Calculated properties

At the PBEsol level, SnTiSr<sub>2</sub>O<sub>6</sub> (I4/m) (under biaxial strain of -1.5% in the (100) plane) shows a c lattice constant of 7.909 Å, a mass per unit volume of 5.916 g/cm³, an average nearest-neighbor distance ⟨d<sub>NN</sub>⟩ of 2.074 Å, a smallest first-neighbour distance of tin of 2.027 Å, a longest Sn bond length in the first coordination shell of 2.050 Å and a strain perpendicular to the (100) plane of 1.141 %. At the PBEsol level, W2CoAl5 (P4/mmm) (+0.5% uniaxial strain along [100]) shows a c lattice constant of 8.172 Å, a mass per unit volume of 8.157 g/cm³, an average nearest-neighbor distance ⟨d<sub>NN</sub>⟩ of 2.645 Å, a smallest first-neighbour distance of tungsten of 2.645 Å, a longest W bond length in the first coordination shell of 2.846 Å and a mean transverse strain ε<sub>trans</sub> of -0.178 %. According to r²SCAN, CdGeSTe (R3m) (remark: doubtful) has a c lattice constant of 20.91 Å. According to PBEsol, Co<sub>2</sub>Sr<sub>3</sub>O<sub>5</sub>Br<sub>2</sub> (I4/mmm) (remark: doubtful) has a c lattice constant of 26.30 Å. At the PBE+D3(BJ) level, MoTi<sub>3</sub>S<sub>8</sub> (P-6m2) (+2.4% uniaxial strain parallel to [11-20]) shows a c lattice constant of 23.41 Å, a mass per unit volume of 3.768 g/cm³, an average nearest-neighbor distance ⟨d<sub>NN</sub>⟩ of 2.412 Å, a smallest first-neighbour distance of sulfur of 2.407 Å, a longest S bond length in the first coordination shell of 2.437 Å and a mean transverse strain ε<sub>trans</sub> of -0.567 %. At the PBEsol level, ZrSiC2 (P63mc) (remark: doubtful) shows a c lattice constant of 11.23 Å. According to PBEsol, In<sub>5</sub>P<sub>4</sub>Sb (I-4m2) (-1% uniaxial strain parallel to [100]) has a c lattice constant of 30.14 Å, a mass per unit volume of 5.047 g/cm³, an average nearest-neighbor distance ⟨d<sub>NN</sub>⟩ of 2.578 Å, a smallest first-neighbour distance of antimony of 2.755 Å, a longest Sb bond length in the first coordination shell of 2.757 Å and a mean transverse strain ε<sub>trans</sub> of 0.300 %. According to PBE+D3(BJ), MoSnS<sub>3</sub>Se (P3m1) (remark: doubtful) has a c lattice constant of 12.24 Å. According to PBE, TaZrN<sub>2</sub> (P-6m2) (-1.5% uniaxial strain parallel to [11-20]) has a c lattice constant of 5.601 Å, a mass per unit volume of 11.07 g/cm³, an average nearest-neighbor distance ⟨d<sub>NN</sub>⟩ of 2.222 Å, a smallest first-neighbour distance of zirconium of 2.289 Å, a longest Zr bond length in the first coordination shell of 2.301 Å and a mean transverse strain ε<sub>trans</sub> of 0.356 %. At the PBEsol level, GaIn<sub>2</sub>BAs<sub>4</sub> (I-4) (under biaxial strain of +1% in the (100) plane) shows a c lattice constant of 11.16 Å, a mass per unit volume of 5.604 g/cm³, an average nearest-neighbor distance ⟨d<sub>NN</sub>⟩ of 2.288 Å, a smallest first-neighbour distance of arsenic of 2.111 Å, a longest As bond length in the first coordination shell of 2.113 Å and a strain perpendicular to the (100) plane of -0.958 %. At the PBEsol level, rutile hafnium dioxide (P4<sub>2</sub>/mnm) (-1% uniaxial strain parallel to [100]) shows a c lattice constant of 3.202 Å, a mass per unit volume of 9.469 g/cm³, an average nearest-neighbor distance ⟨d<sub>NN</sub>⟩ of 2.073 Å, a smallest first-neighbour distance of oxygen of 2.073 Å, a longest O bond length in the first coordination shell of 2.077 Å and a mean transverse strain ε<sub>trans</sub> of 0.376 %. In the lab, unstrained HfO2 (phase not stated) shows a density of 10 g/cm³. At the LDA level, Tl3Mg (P63/mmc) (-1.5% uniaxial strain along [11-20]) shows a c lattice constant of 5.359 Å, a mass per unit volume of 10.50 g/cm³, an average nearest-neighbor distance ⟨d<sub>NN</sub>⟩ of 3.244 Å, a smallest first-neighbour distance of magnesium of 3.252 Å, a longest Mg bond length in the first coordination shell of 3.323 Å and a mean transverse strain ε<sub>trans</sub> of 0.757 %. At the rev-vdW-DF2 level, SnSb<sub>2</sub>Se<sub>2</sub>Te<sub>2</sub> (R3m) (+2% uniaxial strain parallel to [1-100]) shows a c lattice constant of 39.85 Å, a mass per unit volume of 6.147 g/cm³, an average nearest-neighbor distance ⟨d<sub>NN</sub>⟩ of 2.937 Å, a smallest first-neighbour distance of selenium of 2.840 Å, a longest Se bond length in the first coordination shell of 3.246 Å and a mean transverse strain ε<sub>trans</sub> of -0.664 %. According to PBE, Zr3NbC4 (R-3m) (+1.2% uniaxial strain along [1-100]) has a c lattice constant of 32.16 Å, a mass per unit volume of 6.802 g/cm³, an average nearest-neighbor distance ⟨d<sub>NN</sub>⟩ of 2.312 Å, a smallest first-neighbour distance of carbon of 2.274 Å, a longest C bond length in the first coordination shell of 2.366 Å and a mean transverse strain ε<sub>trans</sub> of -0.252 %. According to PBE, NbNaS<sub>2</sub> (P6<sub>3</sub>/mmc) (under biaxial strain of +1.5% in the (10-10) plane) has a c lattice constant of 14.48 Å, a mass per unit volume of 4.049 g/cm³, an average nearest-neighbor distance ⟨d<sub>NN</sub>⟩ of 2.596 Å, a smallest first-neighbour distance of sulfur of 2.509 Å, a longest S bond length in the first coordination shell of 2.526 Å and a strain perpendicular to the (10-10) plane of -0.746 %. Experimentally, unstrained NbNaS2 (P63/mmc) has a = 3.366, c = 14.52 Å (diffraction). According to PBEsol, Ruddlesden-Popper MoSr<sub>2</sub>O<sub>4</sub> (+1.2% uniaxial strain parallel to [100]) has a c lattice constant of 12.80 Å, a mass per unit volume of 5.723 g/cm³, an average nearest-neighbor distance ⟨d<sub>NN</sub>⟩ of 2.119 Å, a smallest first-neighbour distance of molybdenum of 1.936 Å, a longest Mo bond length in the first coordination shell of 2.092 Å and a mean transverse strain ε<sub>trans</sub> of -0.282 %. Measurements on unstrained MoSr2O4 (K2MgF4 type, I4/mmm) find a = 3.92, c = 12.84 Å. According to PBEsol, SrBaO<sub>2</sub> (R-3m) (under biaxial strain of -3.6% in the (11-20) plane) has a c lattice constant of 17.85 Å, a mass per unit volume of 5.898 g/cm³, an average nearest-neighbor distance ⟨d<sub>NN</sub>⟩ of 2.534 Å, a smallest first-neighbour distance of barium of 2.638 Å, a longest Ba bond length in the first coordination shell of 2.707 Å and a strain perpendicular to the (11-20) plane of 2.991 %. At the r²SCAN level, defect chalcopyrite cadmium aluminum sulfide (I-4) (under biaxial strain of -1.2% in the (110) plane) shows a c lattice constant of 10.03 Å, a mass per unit volume of 3.128 g/cm³, an average nearest-neighbor distance ⟨d<sub>NN</sub>⟩ of 2.291 Å, a smallest first-neighbour distance of aluminum of 2.249 Å, a longest Al bond length in the first coordination shell of 2.258 Å and a strain perpendicular to the (110) plane of 0.866 %. Experimentally, unstrained CdAl2S4 (defect chalcopyrite, I-4) has a = 5.564, c = 10.32 Å (298 K). Experimentally, unstrained CdAl2S4 (thiogallate, I-4) has a density of 3.06 g/cm³. According to PBE+D3(BJ), trigonal Se (P3221) (-0.8% biaxial strain in the (10-10) plane) has a c lattice constant of 5.092 Å, a mass per unit volume of 5.448 g/cm³, a smallest first-neighbour distance of selenium of 2.440 Å, a longest Se bond length in the first coordination shell of 2.444 Å and a strain perpendicular to the (10-10) plane of 1.067 %. As measured, unstrained Se (grey, hexagonal (A8), P3121) has a = 4.364, c = 4.959 Å (293 K). As measured, unstrained Se (hexagonal (metallic), P3121) has a density of 4.79 g/cm³. At the PBE level, tin difluoride (P4<sub>1</sub>2<sub>1</sub>2) (-0.8% uniaxial strain parallel to [100]) shows a c lattice constant of 8.590 Å, a mass per unit volume of 4.349 g/cm³, an average nearest-neighbor distance ⟨d<sub>NN</sub>⟩ of 2.120 Å, a smallest first-neighbour distance of tin of 2.120 Å, a longest Sn bond length in the first coordination shell of 2.368 Å and a mean transverse strain ε<sub>trans</sub> of 0.284 %. As measured, unstrained SnF2 (C2/c) has a density of 4.85 g/cm³ (293 K). At the PBEsol level, MoTiSr<sub>2</sub>O<sub>6</sub> (I4/m) (under biaxial strain of +1% in the (110) plane) shows a c lattice constant of 7.921 Å, a mass per unit volume of 5.637 g/cm³, an average nearest-neighbor distance ⟨d<sub>NN</sub>⟩ of 2.117 Å, a smallest first-neighbour distance of molybdenum of 1.955 Å, a longest Mo bond length in the first coordination shell of 1.979 Å and a strain perpendicular to the (110) plane of -0.532 %. At the PBEsol level, Hf3SiNb2N6 (P-3m1) (+0.5% uniaxial strain along [11-20]) shows a c lattice constant of 15.51 Å, a mass per unit volume of 10.93 g/cm³, an average nearest-neighbor distance ⟨d<sub>NN</sub>⟩ of 2.136 Å, a smallest first-neighbour distance of silicon of 2.026 Å, a longest Si bond length in the first coordination shell of 2.039 Å and a mean transverse strain ε<sub>trans</sub> of -0.147 %. According to PBEsol, NbZr<sub>2</sub>HfO<sub>8</sub> (P-4m2) (+1% uniaxial strain parallel to [100]) has a c lattice constant of 10.21 Å, a mass per unit volume of 7.420 g/cm³, an average nearest-neighbor distance ⟨d<sub>NN</sub>⟩ of 2.062 Å, a smallest first-neighbour distance of niobium of 2.036 Å, a longest Nb bond length in the first coordination shell of 2.052 Å and a mean transverse strain ε<sub>trans</sub> of -0.318 %. At the r²SCAN level, Hg<sub>2</sub>GeSe<sub>4</sub> (I-4) (under biaxial strain of +0.5% in the (100) plane) shows a c lattice constant of 11.54 Å, a mass per unit volume of 6.846 g/cm³, an average nearest-neighbor distance ⟨d<sub>NN</sub>⟩ of 2.472 Å, a smallest first-neighbour distance of germanium of 2.382 Å, a longest Ge bond length in the first coordination shell of 2.382 Å and a strain perpendicular to the (100) plane of -0.559 %. In the lab, unstrained Hg2GeSe4 (tetragonal, low-temperature modification, I-4) shows c = 11.32 Å and a density of 7.09 g/cm³ (direct experimental density, not X-ray). At the PBE level, Fe (I4/mmm) (-0.8% uniaxial strain along [100]) shows a c lattice constant of 3.688 Å, a mass per unit volume of 8.673 g/cm³, an average nearest-neighbor distance ⟨d<sub>NN</sub>⟩ of 2.399 Å, a smallest first-neighbour distance of iron of 2.399 Å, a longest Fe bond length in the first coordination shell of 2.510 Å and a mean transverse strain ε<sub>trans</sub> of 0.131 %. In the lab, unstrained Fe (bcc, Im-3m) shows a density of 7.9 g/cm³ (298 K). At the PBEsol level, Ba2SnTiO6 (P4/mmm) (+1% uniaxial strain along [100]) shows a c lattice constant of 8.078 Å, a mass per unit volume of 6.625 g/cm³, an average nearest-neighbor distance ⟨d<sub>NN</sub>⟩ of 2.166 Å, a smallest first-neighbour distance of oxygen of 1.942 Å, a longest O bond length in the first coordination shell of 2.097 Å and a mean transverse strain ε<sub>trans</sub> of -0.243 %. At the PBE level, Hf<sub>2</sub>GeSiO<sub>8</sub> (I-4) (under biaxial strain of +3% in the (110) plane) shows a c lattice constant of 10.88 Å, a mass per unit volume of 7.638 g/cm³, an average nearest-neighbor distance ⟨d<sub>NN</sub>⟩ of 1.801 Å, a smallest first-neighbour distance of germanium of 1.795 Å, a longest Ge bond length in the first coordination shell of 1.810 Å and a strain perpendicular to the (110) plane of -2.109 %. According to rVV10, AlBAs<sub>2</sub> (P3m1) (remark: doubtful) has a c lattice constant of 12.89 Å. According to PBE+D3(BJ), ZrSeTe (R3m) (remark: doubtful) has a c lattice constant of 19.79 Å. According to PBE, lead zirconate titanate 50/50 (Pmm2) (initialized in orthorhombic Pmm2) (remark: doubtful) has a c lattice constant of 4.453 Å. According to r²SCAN, WTaO<sub>4</sub> (P-42<sub>1</sub>m) (+3% uniaxial strain parallel to [100]) has a c lattice constant of 5.666 Å, a mass per unit volume of 10.24 g/cm³, an average nearest-neighbor distance ⟨d<sub>NN</sub>⟩ of 2.004 Å, a smallest first-neighbour distance of oxygen of 1.952 Å, a longest O bond length in the first coordination shell of 2.107 Å and a mean transverse strain ε<sub>trans</sub> of -1.219 %. At the PBEsol level, Hf2ZrTiO8 (P-42m) (+1.5% uniaxial strain along [100]) shows a c lattice constant of 5.018 Å, a mass per unit volume of 8.096 g/cm³, an average nearest-neighbor distance ⟨d<sub>NN</sub>⟩ of 1.987 Å, a smallest first-neighbour distance of titanium of 1.862 Å, a longest Ti bond length in the first coordination shell of 1.862 Å and a mean transverse strain ε<sub>trans</sub> of -0.403 %.